Crystal, Symmetry, Case, experimental value, Method, Remark, Result
LuAl₃, "Pm3̄m, No. 221", in the ScAl₃ lattice, -, GGA-PBEsol, -, λep 0.198; electron mean free path (EMFP) at room temperature 24.43 nm
niobium, "Im3̄m, No. 229", -, "electron–phonon coupling constant = 1.04 (bcc, tunnelling, proximity electron tunneling spectroscopy)", GGA-PBEsol, -, λep 1.387; electron mean free path (EMFP) at room temperature 2.748 nm
Zr3Al, Pm-3m, -, -, GGA-PBEsol, -, λep 0.401; electron mean free path (EMFP) at room temperature 4.871 nm
hexagonal palladium monotelluride, -, at 3 gigapascals, "PdTe (P63/mmc) at ambient pressure: electron–phonon coupling constant = 0.7 (polycrystal, by McMillan's formula, McMillan formula from Tc and a Debye temperature of 200 K)", GGA-PBEsol, doubtful, λep 0.626
bcc rubidium, -, at 1.5 gigapascals, -, GGA-PBEsol, -, λep 0.073; electron mean free path (EMFP) at room temperature 45.19 nm
CsCl-type ScCu, -, in the ScPt lattice, -, r²SCAN, -, λep 0.532; electron mean free path (EMFP) at room temperature 3.906 nm
D022 titanium trialuminide, -, uniaxial [110] strain of +2%, -, GGA-PBEsol, -, λep 0.173; electron mean free path (EMFP) at room temperature 13.79 nm
Na, Im-3m, at 4 GPa, Na (Im-3m) at ambient pressure: electron–phonon coupling constant = 0.16 (recommended thermodynamic lambda), GGA-PBEsol, -, λep 0.090; electron mean free path (EMFP) at room temperature 83.31 nm
3R-calcium disilicide, "R3̄m, No. 166", uniaxial [11̄00] strain of -2.4%, -, GGA-PBEsol, -, λep 0.156; electron mean free path (EMFP) at room temperature 14.34 nm
AlB2-type TiB2, P6/mmm, -, -, GGA-PBEsol, -, λep 0.115; electron mean free path (EMFP) at room temperature 41.09 nm
TiMo, Cmmm, -, -, GGA-PBEsol, -, λep 0.769; electron mean free path (EMFP) at room temperature 3.716 nm
rock-salt TiN, Fm-3m, -, -, r²SCAN, -, λep 0.760; electron mean free path (EMFP) at room temperature 3.712 nm
CrB-type calcium monosilicide, -, -, -, GGA-PBEsol, -, λep 0.257; electron mean free path (EMFP) at room temperature 8.567 nm
NaPd, "Fd3̄m, No. 227", -, -, GGA-PBEsol, doubtful, λep 0.191; electron mean free path (EMFP) at room temperature 13.46 nm
CsCl-type RuSi, Pm-3m, -, -, r²SCAN, -, λep 0.158; electron mean free path (EMFP) at room temperature 41.93 nm
C54 titanium disilicide, -, at 2 gigapascals, -, GGA-PBEsol, -, λep 0.265; electron mean free path (EMFP) at room temperature 12.88 nm